Calculated properties

crystal, space group, case, theory, result, measured
scheelite-type BaWO₄, "I4₁/a, #88", "Ru atom occupying a W lattice site (Ru_W), x_Ru = 10%", HISS, computed largest Eg near the Fermi energy 3.580 eV; computed energy of the lowest unoccupied state relative to the highest occupied state 3.580 eV; net spin magnetisation per cell 2 μB; largest atomic spin magnetic moment 1.003 μB, -
Y₄Si₅Ge, "C2/m, #12", -, vdW-DF-cx, electronic DOS in a window of about ±0.4 eV centered on the Fermi energy 0.328 states/eV per atom, -
ZrV₂Ga₄, "I4/mmm, #139", "Sc atom occupying a Zr lattice site (Sc_Zr), 1 of 4 replaced", PBEsol, electronic DOS in a window of about ±0.4 eV centered on the Fermi energy 0.495 states/eV per atom, -
Ba3Sr3AgZn2, P31m, "Hg substituting for Zn, 1 in 6", HSE06, energy of substitution -0.88 eV, -
SrAl₂Ge₂O₈, "P-3, #147", "Ga atom occupying a Ge lattice site (Ga_Ge), x_Ga = 25%", r²SCAN+rVV10, net spin magnetisation per cell 1 μB; largest atomic spin magnetic moment 0.370 μB, -
Ag₅CuAl₄, "Pm, #6", "neutral missing Ag atom (v_Ag) (site 5 of 5), 40-atom supercell", PBEsol, electronic DOS in a window of about ±0.4 eV centered on the Fermi energy 0.257 states/eV per atom, -
Ta₅Mo₂, "R-3m, #166", -, OFR2, E_f -0.11 eV/atom, -
L12 Ni₃Al, -, -, HSEsol, electronic DOS in a window of about ±0.2 eV centered on the Fermi energy 0.220 states/eV per atom; spin polarization P close to the Fermi level 10.09 %; largest atomic spin magnetic moment 0.506 μB, "ordered moment 0.075 μB (cubic Cu3Au type (L1_2), for Ni, magnetisation)"
CoMnS₃(010) surface, "P2₁/m, #11", 6.5 Å thick film, r2SCAN, net spin moment 1.00 Bohr magnetons per atom, -
Mo₂STe₃, "Pmn2₁, #31", "sheet, 1L nanosheet", HSE06, computed band gap 1.56 eV, -
TaMo₂Se₄S₂, "Cm, #8", -, r²SCAN+D3(BJ), crystallographic density Dx 6.940 g/cm3; mean distance to the closest neighbouring atom 2.472 Å; a-axis length 17.24 Å; b 3.322 Å; c lattice constant 6.575 Å; cell angle beta (conventional cell) 106.9 °, -
Sn₃Ge₃Se₂Te₄, "P1, #1", "Al atom occupying a Ge lattice site (Al_Ge) (site 3 of 3), 1 of 6 replaced", rVV10, energy of substitution 0.09 eV, -